Simulation summary

When tetragonal vanadium monosulfide (VS) [P4₂/mcm] is calculated with r2SCAN+rVV10, the calculated band gap is 0.28 eV.
When monoclinic lithium disilicate (Li₂Si₂O₅) [P2/c] is calculated with hybrid DFT (HSE06), the calculated band gap is 7.09 eV.
We ran hybrid DFT (HSE06) on monoclinic Al₃MgNa₆O₁₂ScSn [C2] and found that its calculated band gap is 5.61 eV.
When orthorhombic B₃C₂Li₂N [Cmcm] is calculated with hybrid DFT (HSE06), the calculated band gap is 1.88 eV.
When monoclinic B₈CoFe [P2/m] is calculated with DFT (r2SCAN), the calculated band gap is 0.00 eV.
We ran hybrid DFT (HSE06) on Li8HfO6 [P63cm] and found that its calculated band gap is 5.72 eV.
We ran hybrid DFT (HSE06) on β-cuprous aluminate and found that its calculated band gap is 2.15 eV.
We ran hybrid DFT (HSE06) on tetragonal F₆Mg₂Ni [P4₂/mnm] and found that its calculated band gap is 6.65 eV.
We ran DFT (PBEsol) on monoclinic NbO₅Sb [P2₁/c] and found that its calculated band gap is 2.55 eV.
We ran hybrid DFT (HSE06) on Cd4SeS3 [Pm-3m] and found that its calculated band gap is 0.78 eV.
We ran DFT (r2SCAN) on orthorhombic copper(II) tantalate (CuTa₂O₆) [Immm] and found that its calculated band gap is 1.29 eV. Experiment gives CuTa2O6 (phase not stated) a band gap of 2.4 eV.
When monoclinic O₅SbTa [P2₁/c] is calculated with hybrid DFT (HSE06), the calculated band gap is 2.68 eV.
We ran r2SCAN+rVV10 on orthorhombic Cs₂O₃Pa [Cmcm] and found that its calculated band gap is 0.67 eV.
We ran DD-r2SCANH with spin-orbit coupling on ZnBeTe2 [Pna21] and found that its calculated band gap is 2.75 eV.
When orthorhombic CuS₃V [Pnma] is calculated with r2SCANh, the calculated band gap is 0.72 eV.
We ran DFT (r2SCAN) on orthorhombic W₁₆C₁₆H [Fmm2] (no spin) and found that its calculated band gap is 0.00 eV.
We ran hybrid DFT (HSE06) on monoclinic Ga₂I₆Th [P2₁/c] and found that its calculated band gap is 3.02 eV.
We ran hybrid DFT (HSE06) on orthorhombic Au₂Be₃Ca₄N₄ [Amm2] and found that its calculated band gap is 0.00 eV.
When TiTeO5 [P21/c] is calculated with hybrid DFT (HSE06), the calculated band gap is 3.61 eV.
When monoclinic AuHgPd₆ [C2/m] is calculated with DFT (r2SCAN), the calculated band gap is 0.00 eV.
We ran hybrid DFT (HSE06) on orthorhombic Al₄As₅InTeZn [Pmc2₁] and found that its calculated band gap is 2.20 eV.
When monoclinic Mg₆O₃₂Te₃UZn₁₄ [C2] is calculated with hybrid DFT (HSE06), the calculated band gap is 3.53 eV.
When ScTi3Ni3Pt9 [P4/mmm] is calculated with DFT (r2SCAN), the calculated band gap is 0.00 eV.
We ran hybrid DFT (HSE06) on rhombohedral Ba₇Hf₆Nb₂O₂₄ [R-3m] and found that its calculated band gap is 4.43 eV.
When orthorhombic ordered In₀.₈Al₀.₂N [C222₁] is calculated with DFT (r2SCAN), the calculated band gap is 0.49 eV.
We ran r2SCAN+rVV10 on triclinic Cl₂FGa [P-1] and found that its calculated band gap is 3.04 eV.
When ThNiBN [P4/nmm] is calculated with hybrid DFT (HSE06), the calculated band gap is 0.00 eV.
We ran DFT (r2SCAN) on tetragonal Cu₂Ge₂S₄Se₄W [P-42m] and found that its calculated band gap is 0.86 eV.
When tetragonal CaHfN₂ [I4₁/amd] is calculated with DFT (r2SCAN), the calculated band gap is 0.50 eV.
When orthorhombic calcium silicon nitride (CaSiN₂) [Pbca] is calculated with hybrid DFT (HSE06), the calculated band gap is 4.83 eV. In the lab, it shows an optical gap of 4.5 eV (at an unstated temperature, by diffuse reflectance).
We ran revTPSS on monoclinic IrPt [C2/m] and found that its calculated band gap is 0.00 eV.
We ran r2SCAN+rVV10 on triclinic As₆EuHfIn₁₆Se₃₆ [P1] and found that its calculated band gap is 0.00 eV.